* Cd2ZnS2Te(0 1 0) (space group Imm2), 8.4 Å film: HSE12+SOC calculated smallest direct gap 1.996 eV
* CuInS2 (space group Pnma): r2SCAN+SOC calculated smallest direct gap 0.742 eV [lab value: CuInS2 (I-42d): band gap 1.55 eV (bulk)]
* HgZnTe2 (space group I-42d), (110) surface, 6.7 Å film: HSE12s calculated smallest direct gap 1.989 eV
* ordered Sn0.5Ge0.5Se2 (space group P-42c): HSE06 calculated smallest direct gap 1.497 eV
* RbBS3(0 0 1) (space group P21/c), 8.4 Å film: HSE06 calculated smallest direct gap 3.464 eV
* MgCu2SiS4(1 0 0) (space group I-42m), 13.4 Å film: HSE06 calculated smallest direct gap 2.493 eV [lab value: bulk MgCu2SiS4 (orthorhombic, Pmn21): band gap 3.2 eV]
* In2S2Se (space group R-3m), sheet, 2 layers: HSE06+D3 (remark: doubtful: the cells may differ in a second way, such as a distortion that only some of them made, so their differences needn't come from the stated change) calculated smallest direct gap 2.022 eV, hole mass (harmonic mean over directions) 0.481 m_e
* SnSi2Ge3 (space group C2/m): r²SCAN (remark: doubtful: the gap is so narrow that the bands may be crossed or inverted) calculated smallest direct gap 0.094 eV
* hexagonal LaBr3 (space group P63/m), (0001) surface, 6.7 Å film: sX-LDA calculated smallest direct gap 4.084 eV [lab value: bulk LaBr3 (P63/m): band gap 5.9 eV]
* chalcopyrite Ga0.5Al0.5As(1 1 0), 18.0 Å film: HSE06 calculated smallest direct gap 2.042 eV
* Ca4BiTe2I (space group I4/mmm), (100) surface, 15.8 Å film: HSE06 calculated smallest direct gap 1.809 eV
* Sc2Te3(0 1 0) (space group Immm), 17.3 Å film: HSE06 calculated smallest direct gap 1.018 eV